Calculations on the (001) facet of B20 rhodium germanide (7.3 Å thin film) with PET-OMat-S (machine-learned potential) yield a surface formation energy of 1.10 J m⁻².
Calculations on the (11-20) facet of KO3Cl phase II (#160) (5.7 Å thin film) with HSE06@PBE yield an E_vac − E_VBM of 7.66 eV.
With PBE+D3(BJ), we obtain for vanadium substituting for Zr in ZrMoS3Te (#156) (1/4 substitution) a density of states within about 0.4 eV of the Fermi energy of 0.379 states/eV per atom, an electron spin polarization in an energy window around EF of 8.66 %, a total spin magnetic moment of the cell of 2.615 μB and a largest local magnetic moment (spin contribution) of 1.554 μB.
With rSCAN, we obtain for a neutral Ti vacancy (VTi) in TiSnSe4 (#164) (relative to the pure elements, supercell of 24 atoms) (remark: doubtful: it includes the strain energy of another functional's geometry) a formation energy of 5.57 eV.
With WC, we obtain for a nanosheet of Nb3SnSe5S3 a density of states within about 0.4 eV of the Fermi energy of 0.485 states/eV per atom.
Calculations on YSc3In2P2N4 (C2/m) with DFT-LDA (remark: doubtful: it includes the strain energy of another functional's geometry) yield a formation energy referenced to the C2/m phases of YSc3In2N6 and YSc3In2P6 of 197.3 meV per atom.
With PET-MAD-S 1.6 (machine-learned potential), we obtain for BeCdHgSe3 (#156) an average volume per atom of 25.0 Å³ per atom.
With r2SCAN meta-GGA, we obtain for O substituting for C (OC) in Nb2CAs MAX phase (#194) (1/8 substitution) a density of states within about 0.4 eV of the Fermi energy of 0.376 states/eV per atom.
Calculations on a neutral Fe-on-Co antisite defect (FeCo) in Fe3CoB2 (#42) (+1.6% biaxial strain in the (010) plane ({110} in the parent tetragonal cell), 24-atom supercell) with r2SCAN+rVV10 yield a density of states within about 0.4 eV of the Fermi energy of 0.532 states/eV per atom, an electron spin polarization in an energy window around EF of -39.96 %, a total spin magnetic moment of the cell of 32.51 μB and a largest local magnetic moment (spin contribution) of 2.327 μB.
With HSE06 hybrid DFT, we obtain for Ti substituting for In (TiIn) (site 1 of 2) in AgCuIn2Te4 (#82) (1/8 substitution) a total spin magnetic moment of the cell of 1 μB and a largest local magnetic moment (spin contribution) of 0.950 μB.
Calculations on face-centered cubic platinum with revPBE+SOC yield a density of states within about 0.2 eV of the Fermi energy of 1.625 states/eV per atom and a ⟨vF⟩ of 3.784 10⁵ m/s.
Calculations on the (0001) facet of hexagonal close-packed lead (11.7 Å thin film) with GGA-PBE yield a density of states within about 0.2 eV of the Fermi energy of 0.507 states/eV per atom.
With GGA-PBE, we obtain for the (110) surface of L10 CoPt (P4/mmm) (5.7 Å film) a net magnetic moment μ of 1.25 Bohr magnetons per atom.
Calculations on LiBO2 (P21/c) with r2SCAN+rVV10 yield a computed widest DOS gap near the Fermi level EF of 6.128 eV and a computed HOMO-LUMO gap of 6.128 eV. When it is measured, the optical gap is 7.56 eV (vacuum-UV transmission cutoff).
With mBJ, we obtain for Na2VBiO6 (#146) (remark: doubtful) a hole effective mass mh* harmonically averaged over directions of 2.616 m0.
Calculations on a neutral vanadium vacancy (Vac_{V}) in VSe2 (vanadium diselenide) (#164) (24-site supercell) with PBE+D3(BJ) yield a mean outward relaxation of the nearest neighbours around the defect of -0.077 Å and a maximum host-atom displacement Δr_max of 0.086 Å.
With PBE+D3(BJ), we obtain for Sb2Se3 (antimony selenide) (#62) a hole effective mass mh* harmonically averaged over directions of 0.410 m0.
With MACE-MPA-0 (machine-learned potential), we obtain for P substituting for C (site 2 of 2) in Zr2CN (P-3m1) (1 in 9) a substitution energy of 0.19 eV.
With GGA-PBEsol, we obtain for a (111)-cut slab of Cu (copper) (roughly 10 Å in thickness, outermost Cu sites occupied by Ni) (remark: doubtful) a net magnetic moment μ of 0.11 Bohr magnetons per atom.
Calculations on PdAuSn2 (#164) with DFT-LDA yield a density of states within about 0.2 eV of the Fermi energy of 0.337 states/eV per atom and a ⟨vF⟩ of 9.850 10⁵ m/s.
Calculations on Al substituting for Sn (AlSn) in ordered Sn0.125Si0.375Ge0.5 (#156) (1/4 substitution) with GGA-PBE yield a density of states within about 0.4 eV of the Fermi energy of 0.084 states/eV per atom.
Calculations on the (11-20) facet of TaMoCN (#187) (10.8 Å thin film) with DFT-LDA (remark: doubtful: it includes the strain energy of another functional's geometry) yield a surface formation energy of 1.67 J m⁻².
Calculations on a nanosheet of CdTeMoO6 (#113) (2 ML) with DFT-LDA yield a hole effective mass mh* harmonically averaged over directions of 1.804 m0.
With GGA-PBE, we obtain for the (11-20) facet of Hf2Ti2CN3 (#166) (7.8 Å thin film) a workfunction of 3.35 eV.